{"formula": "MnFe7", "sg": "I4/mmm", "case": "(100) surface, 3.9 Å film", "xc": "PBEsol+SOC", "remark": "doubtful", "calculated band gap [eV]": 0.00}
{"formula": "Tl2ZnF4", "sg": "I4/mmm", "xc": "HSE06", "calculated band gap [eV]": 4.90}
{"formula": "HfTiN", "sg": "C2/m", "case": "(001) surface, 14.5 Å film", "xc": "r2SCAN", "calculated band gap [eV]": 0.00}
{"formula": "La2AgP2O(110) surface", "sg": "C2/m", "case": "12.1 Å film", "xc": "HSE06", "calculated band gap [eV]": 1.17}
{"formula": "CdCN2", "sg": "R-3m", "case": "(10-10) surface, 6.1 Å film", "xc": "PBEsol", "calculated band gap [eV]": 0.59}
{"formula": "CaRhCoP2", "sg": "I-4m2", "case": "(100) surface, 5.8 Å film", "xc": "HSE06", "calculated band gap [eV]": 0.00}
{"formula": "Y3Sc2SiTe5", "sg": "C2/m", "xc": "BEEF-vdW", "calculated band gap [eV]": 0.00}
{"formula": "V2TaNbO8(001) surface", "sg": "Immm", "case": "10.0 Å film", "xc": "PBEsol+DMFT", "calculated band gap [eV]": 0.74}
{"formula": "K2TlCl3", "sg": "Immm", "xc": "r2SCAN+SOC", "calculated band gap [eV]": 3.89}
{"formula": "CsMgZn3P3", "sg": "Pmm2", "xc": "r2SCAN0", "calculated band gap [eV]": 2.18}
{"formula": "MgNi2Al(110) surface", "sg": "Fm-3m", "case": "6.2 Å film", "xc": "HSE06", "calculated band gap [eV]": 0.00}
{"formula": "ordered In0.2Al0.8N(100) surface", "sg": "I-4", "case": "10.6 Å film", "xc": "MGGAC", "calculated band gap [eV]": 1.45, "measured": "In0.2Al0.8N (alloy, P63mc): band gap 4.24 eV (film, along c, 300 K, spectroscopic ellipsometry)"}
{"formula": "CaAgGa3", "sg": "Fmm2", "xc": "PBEsol", "calculated band gap [eV]": 0.00}
{"formula": "Zn5SSe3Te(11-20) surface", "sg": "R3m", "case": "6.0 Å film", "xc": "r2SCAN", "calculated band gap [eV]": 2.37}
{"formula": "BaFeTeO6(11-20) surface", "sg": "P312", "case": "5.1 Å film", "xc": "HISS", "calculated band gap [eV]": 3.79}
{"formula": "Cd2ZnSeTe2(100) surface", "sg": "I-4m2", "case": "8.8 Å film", "xc": "HSEsol", "calculated band gap [eV]": 2.10}
{"formula": "AgCuIn2Bi2(110) surface", "sg": "F222", "case": "7.2 Å film", "xc": "HSE06", "calculated band gap [eV]": 0.00}
{"formula": "GeBi2Se4", "sg": "R-3m", "xc": "HSE12", "calculated band gap [eV]": 1.02}
{"formula": "Na2Sb2Se3S", "sg": "Pm", "xc": "r2SCAN", "calculated band gap [eV]": 1.01}
{"formula": "MnPt6Zn5(010) surface", "sg": "Cmmm", "case": "12.0 Å film", "xc": "PBEsol+DMFT", "remark": "not the ground state", "calculated band gap [eV]": 0.00}
{"formula": "Y2Ir3Ga(10-10) surface", "sg": "P63/mmc", "case": "9.5 Å film", "xc": "HISS", "calculated band gap [eV]": 0.00}
{"formula": "MgHf2S4(001) surface", "sg": "C2/m", "case": "11.0 Å film", "xc": "mBEEF", "calculated band gap [eV]": 0.00}
{"formula": "Ti5Zn2Al(100) surface", "sg": "I4/mmm", "case": "4.0 Å film", "xc": "HSE06", "calculated band gap [eV]": 0.00}
{"formula": "TaOsSb(110) surface", "sg": "F-43m", "case": "8.7 Å film", "xc": "r2SCAN+SOC", "calculated band gap [eV]": 0.00}
{"formula": "BaV2O6", "sg": "P21/c", "case": "(010) surface, 5.3 Å film", "xc": "HSE06", "calculated band gap [eV]": 4.21}
{"formula": "SrTcO3", "case": "film with its surfaces parallel to the (110) planes, about 10 Å thick (on the ordered crystal's own axes), with Se for the outermost O", "xc": "HSE06", "calculated band gap [eV]": 0.97}
{"formula": "TiIrRh2", "sg": "P4/mmm", "xc": "optPBE-vdW", "calculated band gap [eV]": 0.00}
{"formula": "Ti2SbTe2", "sg": "R-3m", "case": "free-standing 2D crystal, 1 layer", "xc": "HSEsol", "calculated band gap [eV]": 0.00}
{"formula": "LaIrIn4(001) surface", "sg": "Pmma", "case": "7.4 Å film", "xc": "r2SCAN", "calculated band gap [eV]": 0.00}
{"formula": "PuRu(110) surface", "sg": "Pm-3m", "case": "4.7 Å film", "xc": "PBEsol", "remark": "doubtful", "calculated band gap [eV]": 0.00}
{"formula": "Sc6Se2Te3S", "sg": "C2", "xc": "r2SCAN", "remark": "doubtful: the gap is so narrow that the bands may be crossed or inverted", "calculated band gap [eV]": 0.06}
{"formula": "BaAg2", "sg": "P6/mmm", "case": "(11-20) surface, 7.2 Å film", "xc": "HSE06", "calculated band gap [eV]": 0.00}